Computed values

C5Sn3 (R3m)
functional: HSE06 hybrid DFT
volume: 13.7 Å³ per atom

CdAg5Sr (I-4m2)
functional: GGA-PBEsol
volume: 20.1 Å³ per atom

CsKGeCl6 (F-43m)
functional: LDA+SOC
volume: 25.1 Å³ per atom

GaCo2Y3 (P4/mmm), -1.5% biaxial strain in the (001) plane
functional: r2SCAN meta-GGA
volume: 20.4 Å³ per atom

K2SCl4IBr (I4)
functional: r2SCAN+D3(BJ)-ATM+SOC
volume: 28.5 Å³ per atom

Sn6Si3Ge (R3m), at 1.5 GPa
functional: r2SCAN+SOC
volume: 28.3 Å³ per atom

ZnMg4O5 (Immm), -2% biaxial strain in the (010) plane
functional: GGA-PBEsol
volume: 9.2 Å³ per atom

YOF (Pnma)
functional: PET-OMAD-S (machine-learned potential)
volume: 13.4 Å³ per atom
observed: YOF (R-3m): volume = 13.10 Å³/atom (diffraction)

GaAlIn2Se4 (I-42m)
functional: DFT-LDA
volume: 23.9 Å³ per atom

RbLiGa2S4 (I-4), +1% biaxial strain in the (100) plane
functional: PET-OMAD-S (machine-learned potential)
volume: 23.6 Å³ per atom

InCu2Ag (Ama2)
functional: GGA-PBEsol
volume: 15.1 Å³ per atom

GaSCl (R3m)
functional: PET-OMat-S+D3(BJ) (machine-learned potential)
volume: 23.5 Å³ per atom

AlYPAs (R3m)
functional: r2SCAN meta-GGA
volume: 26.8 Å³ per atom

RhIrScSi2 (I-4m2)
functional: GGA-PBEsol
volume: 15.3 Å³ per atom

In2TeSe (Cm)
functional: vdW-DF3-opt2
volume: 32.9 Å³ per atom

Ruddlesden–Popper Ti2Sr3O7 (I4/mmm), -0.8% biaxial strain in the (001) plane
functional: MACE-MPA-0 (machine-learned potential)
volume: 13.1 Å³ per atom
observed: unstrained Ti2Sr3O7 (I4/mmm): volume = 12.92 Å³/atom (diffraction)